Eu2SeBr2 in P-3m1 by r2SCAN+rVV10 => conduction-band effective mass parallel to the ab plane 0.40 m_e, electron effective mass along [001] 0.75 m_e
AlNiFe₂ in P4/mmm, #123 by DFT (r2SCAN) => magnetisation μ_0M 1.31 T, degree of spin polarisation at the Fermi energy -52 %; vs observed: AlNiFe2 (inverse Heusler, Hg2CuTi type, F-43m): saturation moment per atom = 1.115 μB (SQUID magnetometry)
Nb₃RhSe₆ in P6₃22, #182 by DFT (r2SCAN) => R(450 nm) 39 %, R(550 nm) 39 %, R(633 nm) 38 %, R(650 nm) 37 %
Fe2Ru4GaAl in P4/mmm by DFT (r2SCAN) => PDOS(E_F) of iron 3d orbitals per eV per atom of Fe 0.31, PDOS(E_F) of ruthenium 4d orbitals per eV per atom of Ru 0.95, PDOS(E_F) of gallium 4s orbitals per eV per atom of Ga 0.030, PDOS(E_F) of gallium 4p orbitals per eV per atom of Ga 0.12, PDOS(E_F) of aluminum 3p orbitals per eV per atom of Al 0.12
TiSc₂FeO₆ in P1, #1 by r2SCAN+U => m_e* 7.90 m_e
Ni₄HfSc₃ in I4/mmm, #139 by DFT (r2SCAN) => average Bader volume of Sc 10.8 Å^3, average Bader volume of Hf 14.5 Å^3, average Bader volume of Ni 19.6 Å^3
C16H12Cl2HgN4O2 in P-1 by hybrid DFT (HSE06) => calculated minimum direct band gap 3.48 eV, calculated electronic band gap E_g with SOC included 2.85 eV, calculated lowest direct bandgap including spin-orbit interaction 3.48 eV
C₁₇H₁₂F₃NO₂ in P-1, #2 by r2SCAN+rVV10 => formation enthalpy -0.29 eV/atom